rock-salt tin arsenide
functional: r²SCAN+rVV10
net magnetization: 0.00 μB per atom

CoZnIn₂ (P4₂/mnm), (212) facet, NSP calculation
functional: r²SCAN
surface energy: 1.15 J m⁻²

VB₂O₄ (Cc)
functional: r²SCAN+U
crystal density: 3.42 g/cc
E_hull (compound itself excluded from the hull): 87 meV atom⁻¹

ordered MgSe₀.₅S₀.₅ (I-42d), temperature: 300
functional: HSE
BTE-predicted c-direction phonon thermal conductivity κph at 300 K in HSE06: 13.63 W/mK

Ti3WN4 (Pm-3m)
functional: r²SCAN, with independent particles
imaginary refractive index k of the film at 365 nm: 1.26
film RI at 365 nm: 1.57

rutile GeO2 (P42/mnm), (100) surface
functional: r²SCAN
ionization energy: 8.71 eV

Mo2MnFeB3 (Cmcm)
functional: r²SCAN
net magnetization: 0.03 μB per atom

MnPtO4 (P21/c)
functional: r²SCAN+U
modulus of elasticity in shear: 76 GPa
modulus of elasticity in tension: 190 GPa

BeBO₃ (P2₁/c)
functional: r²SCAN
volume: 10.5 A^3/atom

ZrTi₃N₃ (Cm), spin-orbit: if heavy
functional: isotropic Eliashberg theory in r²SCAN
isotropic Eliashberg Tc (r2SCAN, SOC-corrected where applicable): 1.6 K

CuZnVO₄ (R3)
functional: r²SCAN+U
modulus of elasticity in tension: 55 GPa

BiCu₂O₄ (Imma)
functional: r²SCAN+U
remark: the magnetic order is undecided
net magnetization: 0.14 μB per atom

Sr₁₆CoCuSi₃₀ (Pmm2)
functional: r²SCAN+rVV10
maximum atomic magnetic moment μ_max: 1.09 Bohr magnetons
saturation magnetisation μ_0M_s: 0.00 T
modulus of the electron spin polarization P(EF): 0.00 %
E(lowest non-FM order) − E(FM): -17 meV per magnetic atom

Zn₄SiO₆ (P3)
functional: HSE
net magnetization: 0.00 μB per atom

PbTi3O7 (P21/m)
functional: HSE
calculated smallest direct band-gap energy Eg,dir: 3.79 eV
calculated band gap in the presence of spin-orbit coupling: 3.42 eV
crystal density: 5.77 g/cc
E_hull (compound itself excluded from the hull): -3 meV atom⁻¹
experiment: density = 5790 kg/m³ (monoclinic)

Mg₅Al₆O₁₄ (P-1)
functional: r²SCAN
high-frequency dielectric constant ε∞ (r2SCAN): 2.94

Re₃CoOs (Pmma)
functional: r²SCAN
remark: with spin-orbit coupling
E_hull (compound itself excluded from the hull): 57 meV atom⁻¹

Sc₅Ta₂B₁₂ (Immm), (112) facet
functional: r²SCAN
work function φ: 3.78 eV

Zn₂BiSb₃ (P2₁/c)
functional: AMSET without the carriers' screening of phonons (r²SCAN's bands fitted to HSE06's, with spin-orbit coupling)
S (AMSET, ne = 10¹⁹ cm⁻³, T = 900 K): -372 μV K⁻¹
intrinsic electron–polar-phonon scattering rate at 900 K: 33.9 per ps
relative contribution of polar optical phonons to electron scattering in the pure crystal at 900 K: 82 %
AMSET n-type conductivity at 900 K for n = 10¹⁹ cm⁻³: 106 S/cm

Zn5(NO3)2(OH)8·2H2O (C2/m)
functional: r²SCAN+rVV10
volume: 9.4 A^3/atom

SrLaAlSiO₆ (F-43m), (210) facet
functional: r²SCAN
surface energy: 1.67 J m⁻²

DyHS (P6₃/mmc)
functional: r²SCAN+rVV10
E_form: -1.84 eV atom⁻¹

calcium magnesium oxide (R-3m), temperature: 300, grain: 20
functional: Boltzmann equation in PET-MAD, on a structure that the potential relaxed and DFT didn't
mean LTC at 300 K (phonon Boltzmann equation, machine-learned force field): 14.70 W/mK
lattice thermal conductivity along the most conductive direction at 300 K from the Boltzmann transport equation with a machine-learned potential: 16.96 W/mK
lattice contribution to the thermal conductivity at 300 K, minimized over direction (Boltzmann equation, ML interatomic potential): 13.56 W/mK
anisotropy factor κ_lat(max)/κ_lat(min) at T = 300 K from the BTE with MLIP force constants: 1.25
average isotopically pure lattice thermal conductivity at 300 K (BTE, machine-learning potential): 15.23 W/mK
MLIP-BTE average phonon linewidth normalized by frequency at 300 K: 1.81 %

Y6Bi5Te7 (C222)
functional: r²SCAN+rVV10
crystal density: 7.75 g/cc
E_hull (compound itself excluded from the hull): 25 meV atom⁻¹
cohesive energy: 4.37 eV atom⁻¹
D(EF): 0.13 per eV per atom

TlCuThTe₃ (Pnma), temperature: 300
functional: r²SCAN
c-axis lattice thermal conductivity at 300 K from the Boltzmann transport equation with r2SCAN: 0.51 W/mK

SrLa₂Se₂S₂ (I2₁2₁2₁)
functional: HSE
calculated smallest direct band-gap energy Eg,dir: 2.82 eV
crystal density: 5.42 g/cc
E_hull (compound itself excluded from the hull): 25 meV atom⁻¹

trigonal magnesium bismuthide
functional: r²SCAN
crystal density: 5.84 g/cc
E_hull (compound itself excluded from the hull): 10 meV atom⁻¹
cohesive energy: 2.26 eV atom⁻¹
experiment: density = 5.945 g/cm³ (298 K)

CsHo₂Te₃ (R3m)
functional: isotropic Eliashberg theory in r²SCAN
isotropic Eliashberg Tc (r2SCAN): 0.0 K

Ba₃Gd₄O₉ (R32)
functional: HSE
calculated band-gap energy: 4.60 eV

rutile magnesium fluoride
functional: r²SCAN
modulus of elasticity in shear: 55 GPa
modulus of elasticity in tension: 141 GPa
experiment: shear modulus = 54.7 GPa (298 K, ultrasonic pulse superposition), Young's modulus = 117 GPa (tetragonal, ceramic)

BaCdZnAs₂ (P4/nmm)
functional: HSE06+D3
calculated smallest direct band-gap energy Eg,dir: 0.06 eV
calculated band gap in the presence of spin-orbit coupling: 0.00 eV
crystal density: 6.62 g/cc
E_hull (compound itself excluded from the hull): 45 meV atom⁻¹

yttrium borate (R-3c), temperature: 300
functional: Boltzmann equation in PET-MAD, on a structure that the potential relaxed and DFT didn't
mean LTC at 300 K (phonon Boltzmann equation, machine-learned force field): 6.88 W/mK
lattice thermal conductivity along the most conductive direction at 300 K from the Boltzmann transport equation with a machine-learned potential: 7.31 W/mK
lattice contribution to the thermal conductivity at 300 K, minimized over direction (Boltzmann equation, ML interatomic potential): 6.66 W/mK
anisotropy factor κ_lat(max)/κ_lat(min) at T = 300 K from the BTE with MLIP force constants: 1.10
average isotopically pure lattice thermal conductivity at 300 K (BTE, machine-learning potential): 6.96 W/mK
MLIP-BTE average phonon linewidth normalized by frequency at 300 K: 1.90 %